With PET-MAD-S 1.6 (machine-learned potential), we obtain for NbSiC2 in P3m1, No. 156 an elastic tensor component C44 of 73.43 GPa, a polycrystalline Poisson's ratio ν (Hill average) of 0.280, a polycrystalline longitudinal elastic wave velocity vl of 8.256 km/s, an aggregate shear-wave velocity VS of 4.565 km/s and a Debye temperature from elastic wave velocities of 656.5 K.

Calculations on Heusler ScPd2Al with PBEsol yield an elastic tensor component C44 of 58.05 GPa, a polycrystalline Poisson's ratio ν (Hill average) of 0.368, a polycrystalline longitudinal elastic wave velocity vl of 5.178 km/s, an aggregate shear-wave velocity VS of 2.369 km/s and a Debye temperature from elastic wave velocities of 317.5 K.

Calculations on ZrTi2NbN4 in P4mm with MACE-MPA-0 (machine-learned potential) yield an elastic tensor component C44 of 85.34 GPa, a polycrystalline Poisson's ratio ν (Hill average) of 0.305, a polycrystalline longitudinal elastic wave velocity vl of 8.033 km/s, an aggregate shear-wave velocity VS of 4.257 km/s and a Debye temperature from elastic wave velocities of 642.3 K.

Calculations on rock-salt AgCl in Fm-3m (at 2 GPa) with PBEsol yield an elastic tensor component C44 of 3.22 GPa and a polycrystalline Poisson's ratio ν (Hill average) of 0.444. As measured, AgCl (NaCl type, Fm-3m) at ambient pressure has a C44 of 6.3 GPa (single crystal, 298 K). As measured, AgCl (rock salt, Fm-3m) at ambient pressure has a Poisson's ratio of 0.415 (293 K, Hill average of single-crystal constants, ultrasonic pulse).

Calculations on AlB2-type ZrB2 in P6/mmm with PET-OMAD-S (machine-learned potential) yield an elastic tensor component C44 of 222.7 GPa, a maximum phonon frequency at Γ (simulation cell) of 739.6 cm⁻¹, a polycrystalline Poisson's ratio ν (Hill average) of 0.151, a polycrystalline longitudinal elastic wave velocity vl of 8.885 km/s, an aggregate shear-wave velocity VS of 5.698 km/s and a Debye temperature from elastic wave velocities of 862.6 K. When ZrB2 (P6/mmm) is measured, the C44 is 247.5 GPa (single crystal, 300 K), the Poisson's ratio is 0.144 (298 K) and the Debye temperature is 910 K.

With LDA, we obtain for Cu3Au-type LiAu3 an elastic tensor component C44 of 51.56 GPa, a polycrystalline Poisson's ratio ν (Hill average) of 0.376, a polycrystalline longitudinal elastic wave velocity vl of 3.519 km/s, an aggregate shear-wave velocity VS of 1.567 km/s and a Debye temperature from elastic wave velocities of 210.5 K.

With PET-OMAD-S (machine-learned potential), we obtain for MoHfC2 in P-3m1 an elastic tensor component C44 of 147.9 GPa, a polycrystalline Poisson's ratio ν (Hill average) of 0.260, a polycrystalline longitudinal elastic wave velocity vl of 6.584 km/s, an aggregate shear-wave velocity VS of 3.751 km/s and a Debye temperature from elastic wave velocities of 549.8 K.

With MACE-MPA-0 (machine-learned potential), we obtain for HfTaC2 in P4/nmm, No. 129 an elastic tensor component C44 of 208.8 GPa, a polycrystalline Poisson's ratio ν (Hill average) of 0.219, a polycrystalline longitudinal elastic wave velocity vl of 6.867 km/s, an aggregate shear-wave velocity VS of 4.120 km/s and a Debye temperature from elastic wave velocities of 596.4 K.

Calculations on VWN in P4/nmm, No. 129 with PET-MAD-S 1.6 (machine-learned potential) yield an elastic tensor component C44 of 85.83 GPa, a polycrystalline Poisson's ratio ν (Hill average) of 0.315, a polycrystalline longitudinal elastic wave velocity vl of 5.837 km/s, an aggregate shear-wave velocity VS of 3.036 km/s and a Debye temperature from elastic wave velocities of 454.9 K.

Calculations on HfWMoC3 in P3m1, No. 156 with PET-OMAD-S (machine-learned potential) yield an elastic tensor component C44 of 197.6 GPa, a polycrystalline Poisson's ratio ν (Hill average) of 0.286, a polycrystalline longitudinal elastic wave velocity vl of 6.176 km/s, an aggregate shear-wave velocity VS of 3.378 km/s and a Debye temperature from elastic wave velocities of 506.9 K.

With PET-OMat-S (machine-learned potential), we obtain for ZrWN in P3m1 (on the lattice of ZrWC) an elastic tensor component C44 of 59.85 GPa, a polycrystalline Poisson's ratio ν (Hill average) of 0.319, a polycrystalline longitudinal elastic wave velocity vl of 5.135 km/s, an aggregate shear-wave velocity VS of 2.646 km/s and a Debye temperature from elastic wave velocities of 362.1 K.

With PET-OMat-S (machine-learned potential), we obtain for AgCuTi in P3m1, No. 156 an elastic tensor component C44 of 41.53 GPa, a polycrystalline Poisson's ratio ν (Hill average) of 0.359, a polycrystalline longitudinal elastic wave velocity vl of 4.361 km/s, an aggregate shear-wave velocity VS of 2.043 km/s and a Debye temperature from elastic wave velocities of 273.7 K.

Calculations on D019 Ti3Ga in P63/mmc, No. 194 with PBEsol yield an elastic tensor component C44 of 59.63 GPa, a maximum phonon frequency at Γ (simulation cell) of 289.9 cm⁻¹, a polycrystalline Poisson's ratio ν (Hill average) of 0.310, a polycrystalline longitudinal elastic wave velocity vl of 5.969 km/s, an aggregate shear-wave velocity VS of 3.133 km/s and a Debye temperature from elastic wave velocities of 416.8 K. In experiments on it, the Debye temperature is 430 K (polycrystal, calorimetric, specific heat).

Calculations on rock-salt RbI in Fm-3m with PBEsol yield an elastic tensor component C44 of 2.79 GPa, a polycrystalline Poisson's ratio ν (Hill average) of 0.294, a polycrystalline longitudinal elastic wave velocity vl of 2.236 km/s, an aggregate shear-wave velocity VS of 1.208 km/s and a Debye temperature from elastic wave velocities of 110.0 K. In experiments on it, the C44 is 2.9 GPa (rock-salt, single crystal, 300 K), the Poisson's ratio is 0.304 (rock salt, 295 K, Hill average of measured single-crystal constants, ultrasonic pulse), the longitudinal speed of sound is 2.24 km/s (298 K), the transverse speed of sound is 1.16 km/s (B1, polycrystal) and the Debye temperature is 103 K.

Calculations on hcp Mg in P63/mmc with PET-OMAD-S (machine-learned potential) yield an elastic tensor component C44 of 18.27 GPa, a maximum phonon frequency at Γ (simulation cell) of 250.5 cm⁻¹, a polycrystalline Poisson's ratio ν (Hill average) of 0.266, a polycrystalline longitudinal elastic wave velocity vl of 5.853 km/s, an aggregate shear-wave velocity VS of 3.303 km/s and a Debye temperature from elastic wave velocities of 388.0 K. In the lab, it shows a C44 of 16.4 GPa (experimental value quoted from the AIP Handbook), a Poisson's ratio of 0.291, a longitudinal speed of sound of 5.77 km/s (drawn, annealed), a transverse speed of sound of 3050 m/s (mean value) and a Debye temperature of 400 K (hcp).

Calculations on Sc3InN4 in I4/mmm, No. 139 with PET-OMAD-S (machine-learned potential) yield an elastic tensor component C44 of 144.7 GPa, a polycrystalline Poisson's ratio ν (Hill average) of 0.222, a polycrystalline longitudinal elastic wave velocity vl of 8.221 km/s, an aggregate shear-wave velocity VS of 4.912 km/s and a Debye temperature from elastic wave velocities of 716.9 K.

Calculations on rock salt ScSb in Fm-3m, No. 225 with PBEsol yield an elastic tensor component C44 of 24.27 GPa, a ħω_p (directional average) of 3.040 eV, an orientation-averaged ρλ product of 37.28 10⁻¹⁶ Ω m², a polycrystalline Poisson's ratio ν (Hill average) of 0.274, a polycrystalline longitudinal elastic wave velocity vl of 4.679 km/s and an aggregate shear-wave velocity VS of 2.611 km/s.

Calculations on YRu2Si2 in I4/mmm with PET-OMAD-S (machine-learned potential) yield an elastic tensor component C44 of 69.35 GPa, a polycrystalline Poisson's ratio ν (Hill average) of 0.290, a polycrystalline longitudinal elastic wave velocity vl of 5.861 km/s, an aggregate shear-wave velocity VS of 3.190 km/s and a Debye temperature from elastic wave velocities of 418.4 K.

With EAM (force field), we obtain for Au2CuAl in I-4m2, No. 119 (remark: doubtful: it relaxed to a cell whose proportions differ from the given one's by over 8%) an elastic tensor component C44 of 51.78 GPa and a polycrystalline Poisson's ratio ν (Hill average) of 0.372.

Calculations on CuRu3 in P4/mmm, No. 123 with SevenNet-l3i5 (machine-learned potential) yield an elastic tensor component C44 of 142.9 GPa, a polycrystalline Poisson's ratio ν (Hill average) of 0.361, a polycrystalline longitudinal elastic wave velocity vl of 6.041 km/s, an aggregate shear-wave velocity VS of 2.818 km/s and a Debye temperature from elastic wave velocities of 396.1 K.

With PBEsol, we obtain for TiWAl2 in P4/mmm, No. 123 an elastic tensor component C44 of 112.0 GPa, a ħω_p (directional average) of 5.002 eV, an in-plane Drude plasma frequency of 4.758 eV, a Drude plasma frequency for light polarized along c of 5.459 eV, an orientation-averaged ρλ product of 10.65 10⁻¹⁶ Ω m² and a bulk resistivity × MFP, basal plane of 11.12 10⁻¹⁶ Ω m².

Calculations on chalcopyrite AgAlS2 with PET-OMAD-S (machine-learned potential) yield an elastic tensor component C44 of 20.34 GPa, a maximum phonon frequency at Γ (simulation cell) of 432.3 cm⁻¹, a polycrystalline Poisson's ratio ν (Hill average) of 0.381, a polycrystalline longitudinal elastic wave velocity vl of 4.905 km/s, an aggregate shear-wave velocity VS of 2.155 km/s and a Debye temperature from elastic wave velocities of 263.8 K.

Calculations on B2 ZrRu in Pm-3m with AM05 yield an elastic tensor component C44 of 69.95 GPa, a ħω_p (directional average) of 4.974 eV, an orientation-averaged ρλ product of 15.66 10⁻¹⁶ Ω m², a polycrystalline Poisson's ratio ν (Hill average) of 0.308, a polycrystalline longitudinal elastic wave velocity vl of 5.761 km/s and an aggregate shear-wave velocity VS of 3.032 km/s.

With PBEsol, we obtain for MgSc3B8 in P6/mmm an elastic tensor component C44 of 156.8 GPa, a maximum phonon frequency at Γ (simulation cell) of 769.6 cm⁻¹, a ΔH_mix relative to MgB2 (P6/mmm) and ScB2 (P6/mmm) of 6.420 meV/atom, a polycrystalline Poisson's ratio ν (Hill average) of 0.134, a polycrystalline longitudinal elastic wave velocity vl of 11.12 km/s and an aggregate shear-wave velocity VS of 7.228 km/s.